{"formula": "ordered SrTe₀.₂₅Se₀.₇₅", "sg": "P2/c, #13", "xc": "r2SCAN+rVV10 shifted to the HSE06 gap", "direct absorption edge (α = 1 μm⁻¹) [eV]": 3.37, "computed E_onset − E_g [eV]": 0.59, "direct absorption edge (α = 10 μm⁻¹) [eV]": 3.60, "direct absorption coefficient at 589 nm [per μm]": 0.00, "limiting efficiency of a 0.5-micrometre-thick solar cell based on the direct absorption spectrum [%]": 1.9}
{"formula": "RbHg₂F", "sg": "Cmcm, #63", "xc": "r2SCAN+rVV10", "mean Bader basin volume V_Bader of Rb [Å^3]": 25.4, "mean Bader basin volume V_Bader of Hg [Å^3]": 33.4, "mean Bader basin volume V_Bader of F [Å^3]": 18.0}
{"formula": "LaCo₄Zn₈", "sg": "I4/mmm, #139", "xc": "r2SCAN", "normalized volume derivative of the magnetic moment, (V/M)(dM/dV)": 0.85, "incompressibility K [GPa]": 104}
{"formula": "Cs₈Au₃Br₄", "sg": "C2/m, #12", "xc": "r2SCAN+rVV10", "K_0 [GPa]": 11}
{"formula": "GdB₁₂ (gadolinium dodecaboride)", "sg": "Fm3̄m, #225", "xc": "r2SCAN", "Re ε_r at 633 nm wavelength": 8.1, "Im(ε) at 633 nm": 6.3}
{"formula": "Sc₄NiPdCu₂", "sg": "R3̄m, #166", "xc": "r2SCAN", "Cu 3d orbital occupancy per atom": 9.7, "E_F-referenced center of mass of the occupied Cu 3d partial DOS [eV]": -3.39}
{"formula": "NbCoB₂", "sg": "Pnma, #62", "xc": "r2SCAN", "DOS at E_F [per eV per atom]": 0.37}
{"formula": "BaSn2Ge2", "sg": "I4/mmm", "xc": "r2SCAN", "free-carrier plasma frequency [eV]": 4.84, "r.m.s. Fermi speed [×10⁵ m/s]": 8.58, "ρ·λ [×10⁻¹⁶ Ω m²]": 19.3, "minimum plasma frequency [eV]": 3.30, "ω_p,max [eV]": 5.46, "ρ_0λ along the best axis [×10⁻¹⁶ Ω m²]": 16.0}
{"formula": "RbTb₂Ag₃Te₅", "sg": "Cmcm, #63", "xc": "r2SCAN+rVV10", "K_0 [GPa]": 37}
{"formula": "Mg₂Rh₅InB₂", "sg": "P4/mbm, #127", "xc": "r2SCAN", "ρλ figure of merit along the worst transport axis [×10⁻¹⁶ Ω m²]": 28.1}
{"formula": "NaAuS3", "sg": "C2/c", "xc": "HSE06", "computed band gap E_g [eV]": 2.3}
{"formula": "Ca3Rh2Si4", "sg": "C2/m", "xc": "r2SCAN", "Rh–Si nearest-neighbor distance [angstrom]": 2.32, "Ca–Si nearest-neighbor distance [angstrom]": 2.99}
{"formula": "Fe3Co4Ga", "sg": "P4/mmm", "xc": "r2SCAN + spin-orbit coupling", "cobalt orbital moment m_orb for S ∥ c [μ_B]": 0.051, "cobalt orbital moment m_orb for S ∥ a [μ_B]": 0.050}
{"formula": "Y₂PdAu", "sg": "Amm2, #38", "xc": "r2SCAN", "bare conduction-electron plasma energy E_p [eV]": 4.07, "minimum unscreened ħω_p over polarizations [eV]": 3.30, "lowest-energy plasmon [eV]": 11.95, "localized surface plasmon resonance quality factor −ε_1/ε_2 at 633 nm": 0.40, "absorptance averaged over the solar spectrum in the opaque limit [%]": 39, "fraction of daylight transmitted by a 10-nm-thick film [%]": 36}
{"formula": "C₁₃H₁₉N₃S₂", "sg": "P1̄, #2", "xc": "r2SCAN + spin-orbit coupling", "spin-orbit-induced spin splitting in the valence band [meV]": 0.00, "spin-splitting coefficient α_VB [eV Å]": 0.00, "conduction-band spin splitting [meV]": 0.00, "conduction-band spin-splitting constant α [eV Å]": 0.00}
{"formula": "Sr₂YFeO₅", "sg": "Cmc2₁, #36", "xc": "r2SCAN+U", "mean atoms-in-molecules (AIM) charge on Sr [e]": 1.58, "mean atoms-in-molecules (AIM) charge on Y [e]": 2.16, "mean atoms-in-molecules (AIM) charge on Fe [e]": 1.76, "mean atoms-in-molecules (AIM) charge on O [e]": -1.42}
{"formula": "ordered Mg₀.₂Zn₀.₈Cu₃", "sg": "P4/mmm, #123", "xc": "r2SCAN", "interband ε_2 at 0.5 eV": 33, "interband ε_2 at 0.75 eV": 10, "interband ε_2 at 1 eV": 4.9, "interband ε_2 at 1.25 eV": 3.0, "interband ε_2 at 1.5 eV": 2.2, "interband ε_2 at 2 eV": 3.3}
{"formula": "Zr₂IrAu", "sg": "P4/mmm, #123", "xc": "r2SCAN", "volume per atom [Å^3/atom]": 19}
{"formula": "Mg₄PtAg₂", "sg": "R3̄m, #166", "xc": "r2SCAN", "DOS at E_F [per eV per atom]": 0.36}
{"formula": "monoclinic ferric arsenate", "sg": "P2₁/c, #14", "xc": "HSE06", "computed smallest direct band-gap energy E_g,dir [eV]": 4.11}
{"formula": "RbNaUBr6", "sg": "P-31c", "xc": "r2SCAN+U", "volume per atom [Å^3/atom]": 40}
{"formula": "La₆Pd₂Ga", "sg": "Immm, #71", "xc": "r2SCAN", "Ga 4s orbital occupancy per atom": 1.2, "E_F-referenced center of mass of the occupied Ga 4s partial DOS [eV]": -6.00, "Ga 4p orbital occupancy per atom": 2.1, "E_F-referenced center of mass of the occupied Ga 4p partial DOS [eV]": -1.45}
{"formula": "Sc₂Pd₂Al", "sg": "Immm, #71", "xc": "r2SCAN", "zz component of the Sc electric-field-gradient tensor in its principal axis system [×10²¹ V/m²]": -1.51, "EFG asymmetry parameter η at the Sc site": 0.96, "Sc quadrupolar coupling magnitude [MHz]": 8.01, "highest Sc NQR frequency [MHz]": 1.55, "zz component of the Pd electric-field-gradient tensor in its principal axis system [×10²¹ V/m²]": 14.2, "EFG asymmetry parameter η at the Pd site": 0.21}
{"formula": "Ce₂O₃ (cerium sesquioxide)", "sg": "P3̄m1, #164", "xc": "HSE06", "computed band gap E_g [eV]": 3.0, "lab value": "band gap = 2.4 eV (optical measurement)"}